DFT results

Calculations on WMoS2Se2 in Pm with PBE+D3(BJ) yield an enthalpy of formation of -0.80 eV/atom. With optB88-vdW, we obtain for ZrSiC2 in P63mc a hole effective mass (harmonic mean over directions) of 0.659 m0. With rev-vdW-DF2, we obtain for Sn₇MgO₈ in R3m a V/N of 18.4 Å^3/atom. With MACE-MPA-0 (machine-learned potential), we obtain for Si₄GeSn₃ in P2 (biaxial ε_∥ = -2%, (001) plane) a strain energy per atom of 5.006 meV atom⁻¹ and an average in-plane stress (tensile positive) of -1.541 GPa. Calculations on TiSi₃C₄ in P3m1 with DFT (PBEsol) yield a calculated lowest direct band-gap energy E_dir of 1.342 eV. With GW (G0W0@PBE), we obtain for beta-InSe in P63/mmc (-4.5% biaxial strain in the (0001) plane) a calculated lowest direct band-gap energy E_dir of 1.810 eV. In experiments on unstrained InSe (P63/mmc), the band gap is 1.34 eV (12 K, photoluminescence). Calculations on LiCu₄PSb₂ in P4/mmm with DFT (PBEsol) yield a density of electronic states g(E) within roughly 0.2 eV on either side of the Fermi level of 0.406 states/eV per atom. With DFT (PBEsol), we obtain for 6H-SiC in P63mc (+4.5% biaxial strain in the (0001) plane, other dimensions held) a CBM effective mass of 0.40 m0. When unstrained SiC (6H, P63mc) is measured, the electron mass is 0.69 m_e. With DFT (PBE), we obtain for a sheet of Re2HfMoS4Se4 (remark: doubtful) a CBM depth below vacuum of 4.57 eV. Calculations on wurtzite GaP with LDA (VWN) yield a calculated lowest direct band-gap energy E_dir of 1.215 eV. When GaP (P63mc) is measured, the band gap is 2.19 eV (nanostructure, film, 10 K, photoluminescence excitation). With DFT-LDA, we obtain for tetragonal AgGaS₂ (biaxial ε_∥ = -1%, (001) plane) a V/N of 20.4 Å^3/atom. As measured, unstrained AgGaS2 (I-42d) has a volume of 21.30 Å³/atom (diffraction). Calculations on rutile GeO2 in P42/mnm (+1.6% uniaxial strain along [100]) with SevenNet-l3i5 (machine-learned potential) (remark: without LO-TO splitting) yield a highest Γ-point phonon frequency of 785 1/cm. Measurements on unstrained GeO2 (rutile-type, P42/mnm) find a highest zone-centre phonon of 873 cm⁻¹ (300 K, micro-Raman spectroscopy). With PET-OMat-S+D3(BJ) (machine-learned potential), we obtain for MoSeTe in R3m an enthalpy of formation of -0.46 eV/atom. With GLLB-SC, we obtain for mullite-type Bi₂Al₄O₉ (biaxial ε_∥ = -2.25%, (001) plane) a calculated lowest direct band-gap energy E_dir of 4.791 eV. With PET-OMat-S+D3(BJ) (machine-learned potential), we obtain for PbSi₃Ge₄ in Amm2 an enthalpy of formation of 0.17 eV/atom. With DFT (PBEsol), we obtain for TiCo₂Al in P4/mmm (ε_[001] = -2.4%, uniaxial) a density of electronic states g(E) within roughly 0.2 eV on either side of the Fermi level of 0.626 states/eV per atom, a mean Fermi speed of 3.160 10⁵ m/s, a strain energy per atom of 6.241 meV atom⁻¹ and a uniaxial stress σ (positive in tension) of -7.016 GPa. Calculations on TiN (ε_[001] = -1%, uniaxial) with MEAM (force field) yield a V/N of 9.5 Å^3/atom. Measurements on unstrained TiN (Fm-3m) find a volume of 9.49 Å³/atom (diffraction). With DFT (PBEsol), we obtain for rock-salt MgS in Fm-3m (+1% biaxial strain in the (001) plane) a CBM effective mass of 0.35 m0. Calculations on LiHS in Ama2 (strained +6.75% in shear between [001] and [010]) with r2SCAN meta-GGA yield a total (electronic + ionic) dielectric constant of 5.4. Calculations on ReSTe in R3m (under 1.5 GPa pressure) with PBE+D3(BJ) yield a density of electronic states g(E) within roughly 0.2 eV on either side of the Fermi level of 0.716 states/eV per atom and a mean Fermi speed of 3.379 10⁵ m/s. Calculations on γ-SnF2 in P41212 (+2% biaxial strain in the (001) plane, other dimensions held) with LAK yield a strain energy per atom of 1.344 meV atom⁻¹ and an average in-plane stress (tensile positive) of 1.023 GPa. With SevenNet-0 (machine-learned potential), we obtain for Sc₂BiAlO₆ in P6̄m2 (remark: without LO-TO splitting) a highest Γ-point phonon frequency of 836 1/cm. Calculations on LiCaAgAl in F4̄3m with r2SCAN meta-GGA yield a density of electronic states g(E) within roughly 0.2 eV on either side of the Fermi level of 0.514 states/eV per atom and a mean Fermi speed of 5.076 10⁵ m/s. Calculations on Bi₂RuAlO₆ in P4/mmm with DFT (PBE) yield a V/N of 11.8 Å^3/atom.